Simulation summary

- RuNi2Pt2Pd [P4/mmm], -1% biaxial strain in the (001) plane: DFT (PBEsol) unit cell dimension a 2.664 Å, unit-cell parameter c 11.06 Å, ρ 15.14 g/cm^3, average nearest-neighbor distance ⟨dNN⟩ 2.614 Å, shortest Ru nearest-neighbour distance 2.664 Å, maximum first-shell bond length around ruthenium 2.695 Å
- tetragonal Sr3Sc2O7 [I4/mmm, tetragonal]: DFT (r2SCAN) volume 14.6 Å³/atom
- tetragonal GaBAs2 [P-4m2, tetragonal]: MACE-MPA-0 (machine-learned potential) bulk modulus K 80 GPa
- cubic Ba2ZnUO6 [Fm-3m, cubic]: DFT (r2SCAN) formation energy from the elements -3.02 eV atom⁻¹
- trigonal V2CoNi2Si4 [P3m1, trigonal]: DFT (PBEsol) magnetic moment 0.15 Bohr magnetons per atom
- trigonal Al6Te2Se3S [P3m1, trigonal], +2% equibiaxial strain in (0001): rev-vdW-DF2 volume 27.2 Å³/atom
- ZrSiSe [P4/nmm]: hybrid DFT (HSE06) computed band gap Eg 0.00 eV
- monoclinic SrGeP2O8 [C2/m, monoclinic], -1.2% equibiaxial strain in (001): DFT (PBEsol) volume 12.0 Å³/atom; vs lab value: unstrained SrGeP2O8 (C2/c): volume = 12.17 Å³/atom (293 K, diffraction)
- tetragonal Mn2Ir4GaAl [P4/mmm, tetragonal]: DFT (PBEsol) DOS near EF (about ±0.2 eV) 0.614 states/eV per atom, spin polarization around the Fermi energy 95.68 %, maximum local spin moment 3.405 μB, atomic orbital magnetic moment (most magnetic element) 0.098 μB, G_VRH 103.1 GPa, modulus of elasticity (Hill average) 272.5 GPa
- tetragonal Rb5AuO2Se [P4/mmm, tetragonal]: DFT (r2SCAN) G_VRH 10.69 GPa, modulus of elasticity (Hill average) 27.93 GPa, second-order elastic constant C11 44.25 GPa, second-order elastic constant C12 7.82 GPa, second-order elastic constant C13 13.85 GPa
- α-cristobalite SiO2 [P41212]: DFT (PBEsol) lowest zone-centre optic mode frequency (negative when imaginary) 37.02 cm^-1
- monoclinic Ba2Bi2O5 [P21/c, monoclinic]: SCAN conduction-band effective mass 0.59 m0
- monoclinic Al2SSe2 [Cc, monoclinic], -1% strain applied along the [001] axis: hybrid DFT (HSE06) volume 24.3 Å³/atom
- orthorhombic MgNb2S4 [Imm2, orthorhombic], under 4 GPa: SG4 ΘD (elastic) 349.9 K
- AlBiSe [Pnma], on the lattice of AlBiTe: DFT (PBEsol) (remark: doubtful: it relaxed to a cell whose proportions differ from the given one's by over 8%) threshold energy for strong absorption (10 per micrometer) 1.358 eV, optical reflectance for 589 nm light 39.88 %, index of refraction at 589 nm 4.154, optical extinction coefficient at a wavelength of 589 nm 1.036, index of refraction at 193 nm 1.234, optical extinction coefficient at a wavelength of 193 nm 1.977
- monoclinic C2H4N2NiO4 [P21/c, monoclinic]: rVV10 (remark: not the ground state) bulk modulus K 23 GPa
- rhombohedral C3H12AlN [R3m, rhombohedral], +3.6% equibiaxial strain in (11-20): PET-OMat-S+D3(BJ) (machine-learned potential) strain energy per atom 0.894 meV/atom, average in-plane normal stress (+ tensile, − compressive) 0.321 GPa
- monoclinic BaP3 [P21/c, monoclinic]: DFT-LDA formation energy from the elements -0.72 eV atom⁻¹
- tetragonal NaCuBi2O2Se2 [P-4m2, tetragonal]: LAK volume 19.4 Å³/atom
- tetragonal LuTaO4 [I41/a, tetragonal], under 20 GPa: DFT (PBEsol) computed smallest valence-to-conduction band gap at the same k-point 4.109 eV
- monoclinic PdPt3Si4 [Cm, monoclinic]: HISS (remark: doubtful: it includes the strain energy of another functional's geometry) relative energy vs. Pm ordering 0.745 meV/atom
- YNiAl3 [Pnma], +1.5% uniaxial strain along [010], other dimensions held: PET-OMAD-S (machine-learned potential) strain energy per atom 1.973 meV/atom, uniaxial stress (tension positive) 2.416 GPa
- SnPbTi2O6 [Amm2]: hybrid DFT (HSE06) computed smallest valence-to-conduction band gap at the same k-point 2.634 eV
- Li2Ge4O9 [Pca21]: vdW-DF-cx (remark: doubtful: it includes the strain energy of another functional's geometry) formation energy from the elements -1.81 eV atom⁻¹